[DFT (r2SCAN)] CuGeLa2 [P2_1/m, #11]: modulus of elasticity in shear = 23.9 GPa, E-modulus = 62.5 GPa, Poisson's ratio σ = 0.31, D_calc = 6.52 g/cm3, B = 53.2 GPa, elastic anisotropy index Aᵁ = 0.45
[r2SCAN+rVV10 shifted to the HSE06 gap] Cs2HfI2Br4 [I4/mmm]: threshold energy for direct absorption of 1 per micrometer = 3.79 eV, calculated energy difference ΔE (absorption onset minus band gap) = 0.17 eV, threshold energy for direct absorption of 10 per micrometer = 3.96 eV, direct optical absorption coefficient α at λ = 589 nm = 0.00 per μm, η_max of an ideal 0.5 μm thick solar cell (direct transitions only) = 0.4 %
[r2SCAN+U] Ba2Cu2InO7Y [P4/mmm, #123]: Ba 5p PDOS per atom integrated over occupied states = 5.9, mean energy of the filled barium 5p states measured from the valence band edge = -10.75 eV, Y 4d PDOS per atom integrated over occupied states = 1.2, mean energy of the filled yttrium 4d states measured from the valence band edge = -3.40 eV, Cu 3d PDOS per atom integrated over occupied states = 9.2, mean energy of the filled copper 3d states measured from the valence band edge = -3.91 eV
[r2SCAN+rVV10] BeCl3Tl [C2/m, #12]: Tl 6s PDOS per atom integrated over occupied states = 1.9, mean energy of the filled thallium 6s states measured from the valence band edge = -2.58 eV, Tl 6p PDOS per atom integrated over occupied states = 0.7, Cl 3p PDOS per atom integrated over occupied states = 5.4, mean energy of the filled chlorine 3p states measured from the valence band edge = -1.89 eV
[r2SCAN with spin–orbit coupling] Bi4S7Sn [P-3m1, #164]: valence-band spin-splitting energy = 0.00 meV, coefficient α of the SOC-induced valence-band spin splitting = 0.00 eV Å, conduction-band spin splitting = 0.00 meV, conduction-band spin-splitting constant α = 0.00 eV Å
[DFT (r2SCAN)] PSSc4Te2 [P2/m, #10]: average partial charge on scandium by Bader partitioning = 1.60 e, average partial charge on phosphorus by Bader partitioning = -2.08 e, average partial charge on tellurium by Bader partitioning = -1.31 e, average partial charge on sulfur by Bader partitioning = -1.68 e
[DFT (r2SCAN)] CuGaPdRh [F-43m, #216]: Rh 4d PDOS per atom integrated over occupied states = 8.5, occupied Rh 4d band center relative to the Fermi level = -2.25 eV, Pd 4d PDOS per atom integrated over occupied states = 9.3, occupied Pd 4d band center relative to the Fermi level = -3.38 eV, Cu 3d PDOS per atom integrated over occupied states = 9.7, occupied Cu 3d band center relative to the Fermi level = -2.40 eV
[DFT (r2SCAN)] HfO6SrW [P-31c, #163]: W–O nearest-neighbor distance = 1.92 Å, Hf–O nearest-neighbor distance = 2.07 Å, Sr–O nearest-neighbor distance = 2.55 Å
[r2SCAN+rVV10] Ba3Se2Te [Immm, #71]: density-of-states mass of conduction electrons = 0.91 m₀, conduction band effective density of states N_c at 300 K = 2.2e+19 cm^-3, CB1–CB2 separation = 0.43 eV, valence-band hole effective mass = 0.75 m₀, m_dh* = 0.90 m₀, effective density of states in the valence band at 300 K = 2.1e+19 cm^-3
[DFT (r2SCAN)] AuCHf2Ti [P4/mmm, #123]: Hf 5d PDOS per atom integrated over occupied states = 3.0, occupied Hf 5d band center relative to the Fermi level = -2.77 eV, Ti 3d PDOS per atom integrated over occupied states = 2.8, occupied Ti 3d band center relative to the Fermi level = -2.09 eV, Au 5d PDOS per atom integrated over occupied states = 9.4, occupied Au 5d band center relative to the Fermi level = -5.08 eV
[DFT (r2SCAN)] AlInS4Zn [I-4, #82]: Al–S nearest-neighbor distance = 2.27 Å, Zn–S nearest-neighbor distance = 2.34 Å, In–S nearest-neighbor distance = 2.48 Å
[r2SCAN+rVV10 shifted to the HSE06 gap] AuKO2Tl2 [Pnnm, #58]: a-axis refractive index at 589 nm = 2.60, index of refraction for b-polarized light (589 nm) = 2.76, refractive index n in the crystallographic c direction at λ = 589 nm = 2.92
[DFT (r2SCAN)] CuV5 [Cmmm, #65]: first-neighbor distance r(V–V) = 2.52 Å, V–Cu nearest-neighbor distance = 2.60 Å
[DFT (r2SCAN)] Au6Ba5 [Cmmm, #65]: Drude plasma energy ħΩ_p = 3.11 eV, square root of the mean-square Fermi velocity = 4.43 ×10⁵ m/s, ρ_0λ product = 25.2 ×10⁻¹⁶ Ω m², ω_p,min = 2.19 eV, maximum Drude plasma frequency = 3.70 eV, product of bulk resistivity and mean free path (ρ_0λ) along the optimal axis = 18.7 ×10⁻¹⁶ Ω m²
[DFT (r2SCAN)] F4LaRb [P4/mmm, #123]: atomic volume = 18.3 Å³/atom; vs lab value: F4LaRb (Pnma): volume = 16.84 Å³/atom (295 K, diffraction)
[DFT (r2SCAN)] Y2NiSi3 [Fmmm]: Y 4d PDOS per atom integrated over occupied states = 2.2, occupied Y 4d band center relative to the Fermi level = -2.58 eV, Ni 3d PDOS per atom integrated over occupied states = 8.9, occupied Ni 3d band center relative to the Fermi level = -2.17 eV, Si 3p PDOS per atom integrated over occupied states = 3.0, occupied Si 3p band center relative to the Fermi level = -3.48 eV